Task: estimate the r2SCAN meta-GGA result for VFeCoGa [P42/mmc].
Answer: mass per unit volume 8.474 g/cc and average distance from each atom to its closest neighbor 2.465 angstrom

Task: estimate the r2SCAN meta-GGA result for hexagonal SrNiO3 (+1.6% equibiaxial strain in (11-20)) (remark: doubtful).
Answer: electron effective mass 1.42 m_e

Task: estimate the GW (G0W0 from HSE06) result for LiZn2ScO4 [I-42m].
Answer: calculated bandgap 5.06 eV

Task: estimate the HSE12s result for tetragonal MnCu2Zn [#123].
Answer: calculated bandgap 0.00 eV

Task: estimate the mBEEF result for Nb2AgCo3 [R-3m] (remark: doubtful: the average over energy may be far from the value at the Fermi level itself, and can even change the other way).
Answer: density of electronic states g(E) within roughly 0.2 eV on either side of the Fermi level 1.298 states/eV per atom

Q: What does WC give for monoclinic BaTiS4 [#15] (-1% equibiaxial strain in (100)) (remark: doubtful)?
A: The electron effective mass is 2.45 m_e.

Q: What does HSE06 hybrid DFT give for tetragonal Ni6CoSi7 [#123] (-0.5% equibiaxial strain in (100))?
A: The calculated bandgap is 0.00 eV.

Task: estimate the r2SCAN meta-GGA result for SrC2-II [C2/c].
Answer: bulk modulus 48 GPa

Q: What does PET-OMAD-S (machine-learned potential) give for orthorhombic WNi2Si3 [#26] (+1.5% equibiaxial strain in (100))?
A: The strain energy Es is 3.410 meV per atom and the avg. in-plane stress (+ = tension) is 2.860 GPa.

Task: estimate the PET-OMat-S (machine-learned potential) result for SnPb4S3Se2 [I4/mmm] (remark: without LO-TO splitting).
Answer: ω_max(Γ) 206 cm⁻¹

Q: What does r2SCAN+D3(BJ) give for rhombohedral SnSb6Te10 [#166]?
A: The ΔEf is -0.15 eV/atom.

Task: estimate the DFT (PBEsol) result for orthorhombic BaYLiTe3 [#63].
Answer: isotropic aggregate VS 1.892 km/s and Debye temperature (elastic) 199.6 K

Task: estimate the MS-PBEl result for hexagonal SrHOCl [#186] (+0.75% equibiaxial strain in (11-20)).
Answer: electron effective mass 0.44 m_e

Task: estimate the revTPSS result for tetragonal Ti4CoRh [#123] (remark: doubtful: it includes the strain energy of another functional's geometry).
Answer: ΔEf -0.45 eV/atom

Q: What does rVV10 give for orthorhombic CO2 [#62]?
A: The mean atomic volume is 14.0 A^3/atom.
In the lab, CO2 (Pa-3) shows a volume of 14.82 Å³/atom (150 K, diffraction).

Q: What does r2SCAN meta-GGA give for Hg5S3Se2 [Cm] (+1.6% uniaxial strain along [010])?
A: The strain energy Es is 0.846 meV per atom and the uniaxial tensile stress (negative in compression) is 0.633 GPa.

Task: estimate the HSE06 hybrid DFT result for tetragonal EuIr2Sb2 [#139].
Answer: density of electronic states g(E) within roughly 0.2 eV on either side of the Fermi level 0.371 states/eV per atom, spin polarization P close to the Fermi level 22.16 % and largest atomic spin magnetic moment 6.727 μB

Q: What does DD-r2SCANH give for rhombohedral BaAl2SnO6 [#148] (lattice fixed to that of BaAl2PbO6)?
A: The calculated direct gap Eg,dir is 6.949 eV.

Q: What does PBEsol+D3(BJ) give for trigonal CdB2C8N8 [#164] (remark: doubtful: it includes the strain energy of another functional's geometry)?
A: The ΔEf is 0.32 eV/atom.

Q: What does r2SCAN meta-GGA give for Na3SeO4F [I4/mcm]?
A: The mean atomic volume is 12.7 A^3/atom.

Task: estimate the DFT (PBEsol) result for Al3InP4S12Se4 [P1] (on the lattice of Al3GaP4S12Se4).
Answer: calculated direct gap Eg,dir 1.890 eV

Task: estimate the r2SCAN+rVV10 result for tetragonal WOCl4 [#79].
Answer: unit-cell edge length a 8.412 angstrom, cell parameter along the c axis 3.889 angstrom, mass per unit volume 4.122 g/cc and average distance from each atom to its closest neighbor 2.112 angstrom
When it is measured, a = 8.48, c = 3.99 Å and the density is 3.95 g/cm³ (tetragonal).

Q: What does r2SCAN meta-GGA give for tetragonal Sb2InSn [#123] ((001) plane strained biaxially by -3%, remaining dimensions unchanged)?
A: The avg. in-plane stress (+ = tension) is -5.716 GPa.

Task: estimate the HSE06 hybrid DFT result for rhombohedral Mg3Hg4Se2Te5 [#160] (uniaxial strain ε = -0.8% along [0001]).
Answer: calculated direct gap Eg,dir 0.591 eV, strain energy Es 0.361 meV per atom and uniaxial tensile stress (negative in compression) -0.436 GPa

Task: estimate the DFT (PBEsol) result for Co3Ga2In2 [R-3m] (+1.5% biaxial strain in the (10-10) plane).
Answer: density of electronic states g(E) within roughly 0.2 eV on either side of the Fermi level 0.868 states/eV per atom, strain energy Es 4.505 meV per atom and avg. in-plane stress (+ = tension) 3.368 GPa

Task: estimate the MACE-MPA-0 (machine-learned potential) result for In2SbAl2P5 [I-4m2].
Answer: mean atomic volume 24.6 A^3/atom

Q: What does r2SCAN+rVV10 give for rhombohedral GeBi2Te4 [#160] (ordered R3m structure with 30% unlike-atom pairs) (remark: doubtful: the gap is so narrow that the bands may be inverted)?
A: The electron effective mass is 0.28 m_e.

Q: What does DFT (PBEsol) give for tetragonal MnFe2Pt2Ni5 [#123] (uniaxial strain ε = -0.5% along [100])?
A: The net spin moment is 1.16 Bohr magnetons per atom.

Q: What does r2SCAN-L give for WHfTe4 [Cm] (on the lattice of WVTe4)?
A: The density of electronic states g(E) within roughly 0.2 eV on either side of the Fermi level is 0.599 states/eV per atom.

Q: What does r2SCAN meta-GGA give for monoclinic In2Al4N3P3 [#8]?
A: The ΔEf is -0.68 eV/atom.

Q: What does TASK give for trigonal MgCdHg2Te4 [#156]?
A: The electron effective mass is 0.07 m_e.

Task: estimate the PET-OMat-S (machine-learned potential) result for Ta3CoBi [P21/m] (remark: without LO-TO splitting).
Answer: ω_max(Γ) 336 cm⁻¹